Computed values

AgBS2 (I-42d)
functional: PBEsol
hole mass (harmonic mean over directions): 0.758 m_e

PbSe$_{2}$O$_{5}$ (No. 14), -0.5% uniaxial strain along [010]
functional: r2SCAN
volume: 16 Å³/atom
experiment: unstrained PbSe2O5 (P21/c): volume = 15.58 Å³/atom (295 K, diffraction)

Cu$_{3}$PAs (No. 25)
functional: PBE
energy of formation: 0.1 eV/atom

KMgSb (No. 129), -1.5% biaxial strain in the (110) plane
functional: LDA
remark: doubtful
mean electronic relative permittivity: 7.770
long-wavelength refractive index (mean over directions): 2.788

W$_{4}$S$_{7}$Se (No. 8)
functional: PBE
hole mass (harmonic mean over directions): 0.649 m_e

Fe4P (Pm-3m)
functional: PBEsol
density of states within about 0.2 eV of the Fermi level: 1.261 states/eV per atom
spin polarisation near the Fermi level: -31.96 %
largest spin moment on one atom: 3.076 μB

NbMo$_{3}$N$_{4}$ (No. 164)
functional: SCAN
remark: doubtful: it includes the strain energy of another functional's geometry
energy relative to the P-6m2 order with 12% unlike pairs: -1.576 meV/atom

NbVO5 (Cm), -1.2% biaxial strain in the (001) plane
functional: PET-MAD-S 1.6 (machine-learned potential)
energy relative to the unstrained cell: 3.398 meV/atom
mean in-plane stress, positive in tension: -3.427 GPa

Mg$_{2}$ScPO$_{2}$ (No. 139), at 16 GPa
functional: PBE
density of states within about 0.2 eV of the Fermi level: 0.018 states/eV per atom

M'-YTaO$_{4}$ (No. 13), -3.6% biaxial strain in the (001) plane
functional: PBE
computed band gap: 4.1 eV
experiment: YTaO4 (P2/c): optical gap = 5.1 eV (at an unstated temperature, from absorption and luminescence, on a powder)

Co$_{3}$ZnFe$_{8}$O$_{16}$ (No. 115)
functional: r2SCAN
net moment: 1.1 μB/atom

InAlSb$_{2}$ (No. 160), on the lattice of GaAlSb2
functional: PBE
bulk modulus: 65 GPa

YAlN2 (P3m1)
functional: PBEsol
remark: without LO-TO splitting
top optical phonon: 705 cm-1

WSeTe, two-dimensional (2D) nanosheet
functional: PBE
remark: doubtful
ionization energy: 4.6 eV

GaNbC2 (P63mc)
functional: PET-OMat-S (machine-learned potential)
elastic constant C44: 50.08 GPa
Poisson's ratio (Hill average): 0.333
longitudinal speed of sound in a polycrystal: 6.215 km/s
transverse speed of sound in a polycrystal: 3.113 km/s
elastic Debye temperature: 435.0 K

IrCo7 (P-6m2), +1.5% biaxial strain in the (0001) plane
functional: PBEsol
strain normal to the (0001) plane: -0.882 %